DFT results

| Formula | Space group | Method | Volume per atom [Å^3/atom] | experiment |
|---|---|---|---|---|
| La2FeCoGe4 | Pm, No. 6 | GGA-PBEsol | 18.9 | - |
| ordered Hf$_{0.75}$Zr$_{0.25}$O$_{2}$ | #121 | r²SCAN | 11.1 | - |
| LaIr2Si2 | P4/nmm | GGA-PBEsol | 17.3 | LaIr2Si2 (I4/mmm): volume = 17.18 Å³/atom (diffraction) |
| Hf$_{5}$ZrSn$_{2}$Ge | #38 | vdW-DF2 | 22.7 | - |
| Ta8Ni | I4/mmm | EAM (force field) | 17.3 | - |
| Zr$_{4}$As$_{3}$N | #221 | PET-OMAD-S (machine-learned potential) | 18.0 | - |
| Y$_{2}$NbVSe$_{8}$ | #82 | TM | 25.3 | - |
| Rb2NaRhF6 | Fm-3m, No. 225 | r²SCAN | 15.2 | volume = 15.31 Å³/atom (diffraction) |
| Ca$_{3}$Pd$_{4}$Sn$_{2}$ | #12 | GGA-PBEsol | 22.1 | - |
| ScZr$_{4}$Ru$_{5}$ | #123 | PET-MAD-S 1.6 (machine-learned potential) | 17.3 | - |
| Ge$_{2}$C | #141 | GGA-PBEsol | 15.1 | - |
| Y$_{2}$IrSi | #38 | r²SCAN | 22.0 | - |